Calculated properties

[PBEsol] Rh₄NiCu intermetallic in #156, uniaxial strain ε = -1.6% along [0001]: DOS within ~0.2 eV of E_F = 1.502 states/eV per atom, spin polarization near the Fermi level = -4.29 %, largest on-site spin moment = 0.698 μ_B, strain energy = 3.186 meV atom⁻¹, uniaxial stress σ (positive in tension) = -4.978 GPa
[HSE06] NaCu2LaP2 in P-3m1 (remark: doubtful: it includes the strain energy of another functional's geometry): E_f = -0.8 eV atom⁻¹
[rVV10] C₁₈H₁₂N₄ in #2, at 1.5 gigapascals (remark: doubtful): harmonic mean of the directional hole effective masses = 0.569 m₀
[rVV10] C8H2F4S4 in C2/m, at 4.5 GPa: m_e* = 1.75 m₀
[r²SCAN+rVV10] RuP₄ (ruthenium tetraphosphide) in #20: V/N = 15 Å^3/atom; vs experiment: RuP4 (P-1): volume 15.44 Å³/atom (diffraction)
[PBEsol+D3(BJ)] Li₂HgSiSe₄ in #40: m_e* = 0.13 m₀
[r²SCAN+D3(BJ)] zirconium niobium tin sulfide Zr₂NbSnS₈ in #10: density = 4.096 g cm⁻³, average nearest-neighbor distance = 2.513 Å, a-axis lattice constant = 5.845 Å, length of lattice vector b = 3.579 Å, c-axis length = 12.61 Å, angle β between the conventional lattice vectors a and c = 90.12 degrees
[rev-vdW-DF2] CrBi₃Se₆S₂ in #12 (remark: doubtful: it relaxed to a cell whose proportions differ from the given one's by over 8%): magnetic moment = 0.1 μ_B/atom
[PBEsol] yttrium manganese gallium boride Y₂Mn₂Ga₂B in #12 (remark: without LO-TO splitting): maximum zone-center phonon frequency (no LO-TO splitting) = 581 cm-1
[r2SCAN] TiSiC₂ in #160: a-axis lattice constant = 3.184 Å, c-axis length = 16.03 Å, density = 3.540 g cm⁻³, average nearest-neighbor distance = 1.930 Å
[PET-MAD-S 1.6 (machine-learned potential)] hafnium phosphide Hf₃P₄ in #12: modulus of rigidity (Hill average) = 67.59 GPa, Hill-averaged Young's modulus = 159.1 GPa, VRH Poisson's ratio = 0.177, longitudinal acoustic velocity (polycrystalline average) = 4.685 km s⁻¹, polycrystalline shear wave velocity = 2.937 km s⁻¹, elastic-constant Debye temperature T_D = 355.0 K
[r²SCAN+rVV10] C4H8N2O2Se in P-1, -3% uniaxial strain along [010]: V/N = 9 Å^3/atom
[r2SCAN] Zr₃TiC₂Sn₂ in #156, uniaxial strain ∥ [112̄0]: +3.6%, transverse dimensions constant: DOS within ~0.2 eV of E_F = 0.418 states/eV per atom, strain energy = 15.61 meV atom⁻¹, uniaxial stress σ (positive in tension) = 7.810 GPa
[PBEsol] Heusler MnCo₂Si in #225, ε_biax = -2.4% in the (001) plane: magnetic moment = 1.2 μ_B/atom; vs experiment: unstrained MnCo2Si (Heusler L2_1, Fm-3m): saturation moment per atom 1.25 μB (low temperature magnetometry)
[HSE06] Pd₈Ni₃Pt intermetallic in #1: computed band gap = 0.0 eV
[AM05] barium copper silver silicide Ba₄CuAgSi₆ in #42: computed band gap = 0.0 eV